Computed values

We ran PBE on ZrNbN2 in P4/mmm (-3.6% biaxial strain in the (110) plane) and found that its lowest optical phonon frequency at Γ (imaginary shown as negative) is 119.4 cm^-1.
When rock-salt scandium phosphide in Fm-3m, cubic is calculated with LDA, the D(E) averaged from about 0.2 eV below to about 0.2 eV above EF is 0.131 states/eV per atom.
We ran r2SCAN on K4ZnP2 in C222_1, orthorhombic and found that its theoretical density is 2.146 g/cm³, its ⟨dNN⟩ is 2.846 Å, its unit cell dimension a is 5.701 Å, its length of lattice vector b is 9.757 Å, its lattice parameter c is 15.79 Å and its average distance from the P site to its first coordination shell is 2.189 Å.
When ordered In0.5Al0.5Sb in P3m1, trigonal is calculated with PET-OMat-S+D3(BJ) (machine-learned potential), the mean atomic volume is 32.0 A^3/atom.
We ran HSE06@PBE on alpha-Si3N4 in P31c (-1.5% biaxial strain in the (11-20) plane, other dimensions held) and found that its calculated electronic band gap is 6.07 eV. As measured, unstrained Si3N4 (P31c) has an optical gap of 5.6 eV (powder, diffuse reflectance edge).
When alpha-quartz SiO2 in P3221 (+1.6% biaxial strain in the (0001) plane, other dimensions held) is calculated with PBE0@PBE, the calculated electronic band gap is 8.19 eV. Measurements on unstrained SiO2 (quartz, P3121) find a band gap of 9.0 eV (approximate).
When Al3B3N4As2 in P3m1, trigonal (at a pressure of 4.5 GPa) is calculated with r2SCAN+D3(BJ), the volumetric change is -8.695 %.
We ran PET-OMAD-S (machine-learned potential) on In2AsBi in P-4m2, tetragonal and found that its mean atomic volume is 25.7 A^3/atom.
We ran PBE on PrNi2Hg in Pnma, orthorhombic and found that its ΔEf is -0.17 eV per atom.
When ScGa2AlO6 in R3 (on the lattice of ScIn2AlO6) is calculated with r2SCAN, the calculated electronic band gap is 3.50 eV.
When Al4PAs2Sb in I-42m is calculated with PBEsol, the reciprocal of the direction-averaged inverse hole effective mass is 0.248 m₀, the Hill-averaged shear modulus GH is 37.60 GPa, the isotropic Young's modulus in the Voigt–Reuss–Hill (VRH) scheme is 95.69 GPa, the elastic tensor component C11 is 104.5 GPa and the elastic tensor component C12 is 52.74 GPa.
We ran PBEsol on InSnTe2 in P4/mmm, tetragonal and found that its D(E) averaged from about 0.2 eV below to about 0.2 eV above EF is 0.426 states/eV per atom and its Fermi-surface average of vF is 6.005 10⁵ m/s.
We ran PBE on Cu2InGaO4 in Pnnm, orthorhombic and found that its mean atomic volume is 12.8 A^3/atom.
We ran PBEsol on sodium bifluoride in R-3m, rhombohedral (-1.2% uniaxial strain parallel to [0001]) and found that its mean lateral strain ε_lat is 0.539 %.
We ran PBEsol on Ba3Pb2O7 in I4/mmm, tetragonal and found that its mean atomic volume is 16.7 A^3/atom.
When Ta3Ru2 in P4/mmm (+0.5% biaxial strain in the (100) plane) is calculated with PBEsol, the D(E) averaged from about 0.2 eV below to about 0.2 eV above EF is 0.964 states/eV per atom, the strain energy Es is 0.047 meV atom⁻¹ and the average in-plane stress (σxx + σyy)/2 (tensile > 0) is 0.158 GPa.
When RbAgGeF6 in P3m1 (+0.8% uniaxial strain along [0001]) is calculated with LDA, the calculated electronic band gap is 2.68 eV.
We ran optB88-vdW on TiTa2W3 in P2/m (+2.4% biaxial strain in the (100) plane, other dimensions held) and found that its calculated electronic band gap is 0.00 eV.
We ran LDA on ordered Hf0.5Zr0.5O2 in Pmmn, orthorhombic and found that its me* is 0.84 m₀.
When K2PtH6 in Fm-3m is calculated with PBE, the mean atomic volume is 15.4 A^3/atom.
When trigonal tellurium in P3_121, trigonal ((0001) biaxial strain, ε = +2%) is calculated with WC, the calculated direct gap Eg,dir is 0.323 eV. Measurements on unstrained Te (P3121) find a band gap of 0.33 eV.
When ZrMoH in Amm2, orthorhombic is calculated with PET-OMat-S (machine-learned potential), the Hill-averaged shear modulus GH is 58.04 GPa, the isotropic Young's modulus in the Voigt–Reuss–Hill (VRH) scheme is 154.2 GPa, the polycrystalline Poisson's ratio ν (Hill average) is 0.328, the longitudinal sound speed in the polycrystalline material is 5.412 km s⁻¹, the transverse sound velocity vt of the polycrystalline aggregate is 2.738 km s⁻¹ and the Debye characteristic temperature from elastic data is 384.2 K.
We ran PBEsol on PdAg3 in P-6m2, hexagonal and found that its Debye characteristic temperature from elastic data is 264.0 K.
When TiMn2 in P6_3/mmc, hexagonal (+1.5% uniaxial strain parallel to [1-100]) is calculated with PBEsol, the D(E) averaged from about 0.4 eV below to about 0.4 eV above EF is 1.297 states/eV per atom, the strain energy Es is 1.284 meV atom⁻¹ and the axial stress under uniaxial loading (tensile positive) is 2.418 GPa.